MACE-MPA-0 (machine-learned potential) gives ZnCdGaAl3O8 (R3m) (-1.5% biaxial strain in the (0001) plane) (remark: without LO-TO splitting) an ω$_{max}$(Γ) of 779 cm^-1.
MACE-MPA-0 (machine-learned potential) predicts that rocksalt ScS (remark: without LO-TO splitting) has an ω$_{max}$(Γ) of 283 cm^-1.
PBEsol gives MoB2 (P63/mmc) (remark: without LO-TO splitting) an ω$_{max}$(Γ) of 925 cm^-1.
PBEsol+D3(BJ) predicts that GaBPSb (R3m, #160) (remark: without LO-TO splitting) has an ω$_{max}$(Γ) of 714 cm^-1.
non-SCC DFTB (tight binding) predicts that low quartz (SiO$_{2}$) (biaxially strained by -1% in the (0001) plane) (remark: without LO-TO splitting) has an ω$_{max}$(Γ) of 1174 cm^-1. When unstrained SiO2 (P3221) is measured, the highest zone-centre phonon is 1157 cm⁻¹ (1.5 K, infrared reflectivity fit).
PET-MAD-S 1.6 (machine-learned potential) predicts that Li$_{6}$Mg$_{5}$Al (P3m1, #156) (remark: without LO-TO splitting) has an ω$_{max}$(Γ) of 331 cm^-1.
MACE-MPA-0 (machine-learned potential) predicts that LiBiO3 (R-3) (remark: without LO-TO splitting) has an ω$_{max}$(Γ) of 558 cm^-1.
PBEsol predicts that ordered Ga$_{0.75}$Al$_{0.25}$N (P$\bar{4}$3m, #215) ([111] axis strained uniaxially by -1%) (remark: without LO-TO splitting) has an ω$_{max}$(Γ) of 700 cm^-1.
PBE gives AgBiO$_{2}$ (C2/c, #15) (remark: without LO-TO splitting) an ω$_{max}$(Γ) of 373 cm^-1.
PET-OMat-S (machine-learned potential) predicts that Mg$_{2}$CdZn$_{3}$O$_{6}$ (R3, #146) ([0001] axis strained uniaxially by +1.2%) (remark: without LO-TO splitting) has an ω$_{max}$(Γ) of 557 cm^-1.
rVV10 predicts that WSe$_{2}$ (R3m, #160) (at the lattice parameters of WS$_{2}$) (remark: without LO-TO splitting) has an ω$_{max}$(Γ) of 305 cm^-1. Experiment gives unstrained WSe2 (P63/mmc) a highest zone-centre phonon of 310 cm⁻¹ (resonant Raman scattering).
r²SCAN+rVV10 predicts that SrAl$_{2}$HfO$_{6}$ (P4/mmm, #123) (remark: without LO-TO splitting) has an ω$_{max}$(Γ) of 871 cm^-1.
PET-MAD-S 1.6+D3(BJ) (machine-learned potential) gives GaAlO$_{3}$ (R$\bar{3}$, #148) (biaxially strained by -0.8% in the (0001) plane) (remark: without LO-TO splitting) an ω$_{max}$(Γ) of 737 cm^-1.
MEAM (force field) gives alpha-Ti (P6$_{3}$/mmc, #194) (remark: without LO-TO splitting) an ω$_{max}$(Γ) of 257 cm^-1.
PBEsol predicts that CaAu$_{2}$Si$_{2}$ (I4/mmm, #139) (at the lattice parameters of CaNi$_{2}$Si$_{2}$) (remark: without LO-TO splitting) has an ω$_{max}$(Γ) of 671 cm^-1.
r²SCAN gives SrScGeH (P$\bar{6}$m2, #187) (remark: without LO-TO splitting) an ω$_{max}$(Γ) of 693 cm^-1.
PET-OMat-S (machine-learned potential) predicts that MnNiB₂P₂ (No. 6) (remark: without LO-TO splitting) has an ω$_{max}$(Γ) of 697 cm^-1.
PBE gives Cs$_{2}$AgYCl$_{6}$ (Fm$\bar{3}$m, #225) (remark: without LO-TO splitting) an ω$_{max}$(Γ) of 275 cm^-1.
MACE-MPA-0 (machine-learned potential) gives chalcopyrite AgInSe$_{2}$ (remark: without LO-TO splitting) an ω$_{max}$(Γ) of 189 cm^-1. In experiments on it, the highest zone-centre phonon is 219 cm⁻¹ (single crystal, polarised far-infrared reflectivity at room temperature).
PBEsol gives ordered AlP$_{0.5}$As$_{0.5}$ (P$\bar{4}$m2, #115) (remark: without LO-TO splitting) an ω$_{max}$(Γ) of 413 cm^-1.
PBE gives anatase-type ZrO2 (I41/amd) (remark: without LO-TO splitting) an ω$_{max}$(Γ) of 597 cm^-1. Experimentally, ZrO2 (monoclinic, P21/c) has a highest zone-centre phonon of 753 cm⁻¹ (powder, Raman spectroscopy).
revPBE gives LiCaBi (F$\bar{4}$3m, #216) (remark: without LO-TO splitting) an ω$_{max}$(Γ) of 221 cm^-1.
LDA predicts that ZnO (P42/mnm) (remark: without LO-TO splitting) has an ω$_{max}$(Γ) of 621 cm^-1. As measured, ZnO (P63mc) has a highest zone-centre phonon of 552 cm⁻¹ (the silent B1 mode, at 10 K, by inelastic neutron scattering, on a single crystal).
CHGNet 0.3.0 (machine-learned potential) gives SnSrFeBiO6 (F-43m) (remark: not the ground state; without LO-TO splitting) an ω$_{max}$(Γ) of 678 cm^-1.
LDA predicts that YScAl2N4 (P2/m) (remark: without LO-TO splitting) has an ω$_{max}$(Γ) of 692 cm^-1.
PBE predicts that PtNiCu$_{2}$ (C2/m, #12) (at 1.5 GPa) (remark: without LO-TO splitting) has an ω$_{max}$(Γ) of 250 cm^-1.
PBE gives ordered Ta$_{0.5}$Nb$_{0.5}$N (P4/mmm, #123) (remark: without LO-TO splitting) an ω$_{max}$(Γ) of 480 cm^-1.
PBEsol gives zincblende HgSe (biaxially strained by +2.4% in the (001) plane) (remark: doubtful: differences from other cells or methods may come from unequal k-meshes, smearings or other settings; without LO-TO splitting) an ω$_{max}$(Γ) of 125 cm^-1. As measured, unstrained HgSe (F-43m) has a highest zone-centre phonon of 133 cm⁻¹ (90 K, Raman scattering).
CHGNet 0.3.0 (machine-learned potential) gives Co (Fd$\bar{3}$m, #227) (remark: without LO-TO splitting) an ω$_{max}$(Γ) of 464 cm^-1.
r²SCAN+rVV10 predicts that Ga2TeSe (R3m) (-1.5% biaxial strain in the (0001) plane) (remark: without LO-TO splitting) has an ω$_{max}$(Γ) of 300 cm^-1.
PBEsol predicts that ordered AlP$_{0.8}$As$_{0.2}$ (Imm2, #44) ([100] axis strained uniaxially by -3%) (remark: without LO-TO splitting) has an ω$_{max}$(Γ) of 449 cm^-1.
PBEsol gives ordered Mg$_{0.5}$Zn$_{0.5}$Se (P3m1, #156) (biaxially strained by -0.8% in the (0001) plane) (remark: without LO-TO splitting) an ω$_{max}$(Γ) of 294 cm^-1.